Formula & Space group & measured & Theory & Result \\
\hline
Zn$_{3}$CoTaN$_{4}$ & #1 & - & r2SCAN meta-GGA & calculated VBM–CBM gap 0.7 eV \\
SrMn$_{2}$Ge & #12 & - & r2SCAN meta-GGA & D$_{calc}$ 5.11 g/cc; energy above the convex hull of competing phases 86 meV atom⁻¹; cohesion energy 3.38 eV/atom; total DOS at the Fermi energy 0.39 per eV per atom \\
HgGe$_{2}$Bi$_{2}$ & #164 & - & r2SCAN+rVV10 & ΔE$_{f}$ 0.2 eV/atom \\
Sr$_{3}$BiN & #194 & - & HSE06 with spin-orbit coupling & difference between the direct and fundamental band gaps (HSE06+SOC) 0.00 eV; HSE06 band gap reduction due to spin-orbit coupling 0.33 eV \\
LaF & #194 & - & r2SCAN meta-GGA & V/N 20 Å3/atom \\
Hg$_{3}$P$_{2}$I$_{2}$ & #166 & - & r2SCAN+rVV10 & V/N 30 Å3/atom \\
MgAl2SbAsSe4 & P3m1 & - & r2SCAN+rVV10 & V/N 26 Å3/atom \\
Ti$_{3}$S$_{4}$F & #1 & - & r2SCAN+rVV10 & maximum local magnetic moment 0.73 μB; magnetic polarization J 0.02 T; absolute value of the spin polarization at E$_{F}$ 9 % \\
BeCN$_{2}$ & #7 & - & r2SCAN meta-GGA & V/N 7 Å3/atom \\
FeIn$_{2}$GaO$_{6}$ & #51 & - & r2SCAN+U+rVV10 & rigidity modulus 79 GPa; modulus of elasticity in tension 208 GPa \\
(010)-oriented WMo$_{2}$B$_{2}$ surface & #65 & - & r2SCAN meta-GGA & vacuum work function 4.8 eV \\
Li(CF$_{4}$)$_{2}$(PF$_{6}$) & #146 & - & r2SCAN+rVV10 & D$_{calc}$ 2.51 g/cc; energy above the convex hull of competing phases 40 meV atom⁻¹; cohesion energy 4.26 eV/atom \\
ScV$_{2}$O$_{6}$ & #8 & - & r2SCAN+U & V/N 13 Å3/atom \\
ZrC$_{2}$N$_{4}$ & #14 & - & r2SCAN+rVV10 & D$_{calc}$ 4.26 g/cc; energy above the convex hull of competing phases 24 meV atom⁻¹; cohesion energy 6.45 eV/atom \\
GaSnO3 & R-3 & - & r2SCAN meta-GGA & net magnetic moment μ 0.0 Bohr magnetons per atom \\
Nb$_{4}$O$_{5}$ & #137 & volume 11.83 Å³/atom (diffraction) & r2SCAN meta-GGA & V/N 12 Å3/atom \\